DFT results

Ca₄PdO₆ (R-3c), -1.2% (0001) biaxial strain; DFT-r2SCAN; volume: 12.5 Å³ per atom
CoAgO₄ (Amm2), lattice fixed to that of CoCuO₄; rev-vdW-DF2; density of states within about 0.2 eV of the Fermi level: 0.667 states/eV per atom
ScAlTe₂H₂ (Pmm2), pressure: 16 GPa; DFT-PBEsol; lattice constant a: 3.363 Å; lattice constant b: 3.796 Å; lattice constant c: 6.453 Å; density: 6.636 g/cm³; mean distance to the nearest neighbour: 2.196 Å; shortest distance from H to its first shell of neighbours: 1.898 Å
hcp magnesium, pressure: 0.5 GPa; MEAM (force field); volume: 22.9 Å³ per atom; vs experimental value: Mg (P63/mmc) at ambient pressure: volume = 23.24 Å³/atom (diffraction)
Ca₂PbBr₆ (P-3m1); SevenNet-0 (machine-learned potential); volume: 31.9 Å³ per atom
BaPbZr2O6 (Pmm2), +6.75% shear strain between [001] and [100]; DFT-PBE; energy relative to the unstrained cell: 11.54 meV/atom; shear stress: 3.811 GPa
ordered Si₂.₅Ge₀.₅C₂ (P3m1); SCAN; theoretical band gap: 0.00 eV
ordered Al₀.₇₅Ga₀.₂₅Sb (P-43m), lattice fixed to that of Al₃GaBi₄; PBEsol0; theoretical smallest direct gap: 1.714 eV
TaNb₂VO₁₀ (Pm), uniaxially strained by +1% along [010]; PBEsol+U; theoretical band gap: 1.53 eV
LaSi₂TaO₈ (I-4m2); DFT-PBE; lowest optical phonon at the zone centre (negative if imaginary): 101.0 cm⁻¹; mean electronic relative permittivity: 4.269; long-wavelength refractive index (mean over directions): 2.066; birefringence (extraordinary less ordinary index): 0.085
HfWO5 (Pmn21), -1.5% uniaxial strain along [001], other dimensions held; revTPSS; theoretical band gap: 0.93 eV
W3MoSe8 (Pmm2), +1.5% biaxial strain in the (010) plane; optB88-vdW; theoretical band gap: 0.85 eV
PbSnSTe (R3m), at 1 GPa; DFT-PBE; lattice constant a: 4.360 Å; lattice constant c: 21.33 Å; density: 6.888 g/cm³; mean distance to the nearest neighbour: 3.014 Å; shortest distance from Sn to its first shell of neighbours: 2.966 Å; longest distance from Sn to its first shell of neighbours: 3.137 Å
alpha-aluminum, initial structure: fcc; EAM (force field); volume: 16.6 Å³ per atom; vs experimental value: volume = 16.41 Å³/atom (diffraction)
β-germanium nitride, uniaxially strained by +0.8% along [0001]; DFT-PBE; volume: 12.8 Å³ per atom
ordered Sn₀.₅Ge₀.₅ (Imm2); DFT-r2SCAN; density of states within about 0.2 eV of the Fermi level: 0.057 states/eV per atom